Os₃Y₂B₅ in C2, no. 5 / PBE / total magnetic moment per atom: 0.00 μB/atom
Sr₂PoBr₂ in P-3m1, no. 164 / r²SCAN+rVV10 / ρ: 5.05 g cm⁻³ / E_hull (compound itself excluded from the hull): 25 meV atom⁻¹ / cohesive energy of the solid: 3.99 eV atom⁻¹
Pb₂BaF₆ in I4/mmm, no. 139 / HSEsol / computed bandgap: 5.29 eV
Ta3ReB4 in Immm / PBE / shear modulus G: 157.7 GPa / elastic modulus: 396 GPa
CuBaSi₃ in I4mm, no. 107 / r2SCAN / cell volume per atom: 19.4 Å^3/atom
CrNaSe₂ in R-3m, no. 166 / PBE / ρ: 4.59 g cm⁻³ / E_hull (compound itself excluded from the hull): -50 meV atom⁻¹ / cohesive energy of the solid: 3.42 eV atom⁻¹
Zr₂Ag₃F₁₄ in C2/m, no. 12 / r2SCAN / cell volume per atom: 15.2 Å^3/atom
rubidium tetrafluoroaluminate in Cmcm, no. 63 / r2SCAN / ρ: 3.52 g cm⁻³ / cohesive energy of the solid: 4.94 eV atom⁻¹
Fe₂NaO₃ in P2, no. 3 / r²SCAN+U / ρ: 4.78 g cm⁻³
Fe₆Mg₅O₁₁ in C2, no. 5 / r²SCAN+U / computed smallest direct gap: 2.41 eV
La₂OSeF₂ in R-3m, no. 166 / HSE06 / computed bandgap: 3.73 eV
Lu₂H₂TeSe in P3m1, no. 156 / r2SCAN / total magnetic moment per atom: 0.00 μB/atom
U6Si5 in C2/m / r2SCAN / heat of formation: -0.32 eV atom⁻¹
RaRbBr₃ in Pnma, no. 62 / r2SCAN / heat of formation: -2.28 eV atom⁻¹
CuCsSe₄ in P2₁, no. 4 / DD-r²SCANH with spin-orbit coupling / DD-r2SCANH minimum direct gap minus fundamental gap: 0.18 eV
ScFeCs₂O₄ in F-43m, no. 216 / r²SCAN+U / largest local moment: 3.76 Bohr magnetons / magnetization: 0.00 T / magnetic energy difference ΔE = E_other − EFM (lowest-energy other order): -3 meV per magnetic atom
Mn₃K₄F₁₂ in I4/mmm, no. 139 / r²SCAN+U / cell volume per atom: 14.8 Å^3/atom; vs experimental value: Mn3K4F12 (I41/amd): volume 14.97 Å³/atom (diffraction)
elemental selenium in R-3, no. 148 / r²SCAN+rVV10 / cell volume per atom: 27.2 Å^3/atom; vs experimental value: volume 27.51 Å³/atom (diffraction)
rubidium nickel trichloride in Pm-3m, no. 221 / r²SCAN+U+rVV10 / largest local moment: 1.64 Bohr magnetons / magnetization: 0.00 T / magnetic energy difference ΔE = E_other − EFM (lowest-energy other order): -137 meV per magnetic atom; vs experimental value: RbNiCl3 (hexagonal, P63/mmc): ordered moment 1.5 μB (for Ni, 4.2 K)
BaEuSi2O6 in P21 / r2SCAN / ρ: 4.84 g cm⁻³ / E_hull (compound itself excluded from the hull): 35 meV atom⁻¹ / cohesive energy of the solid: 6.25 eV atom⁻¹
ReOs₂O₆ in P2₁/c, no. 14 / r2SCAN / total magnetic moment per atom: 0.00 μB/atom
CsYCdTe3 in R3m, compare: structure / LDA against the same structure / LDA energy above the lower-energy polymorph in the trial report: 43 meV atom⁻¹
Na₂B₄O₁₀C₂ in Pm, no. 6 / r2SCAN / heat of formation: -2.09 eV atom⁻¹
TeBr2 in P21/c / r²SCAN+rVV10 / ρ: 4.90 g cm⁻³ / E_hull (compound itself excluded from the hull): 93 meV atom⁻¹ / cohesive energy of the solid: 2.07 eV atom⁻¹; vs experimental value: TeBr2 (phase not stated): density 5.24 g/cm³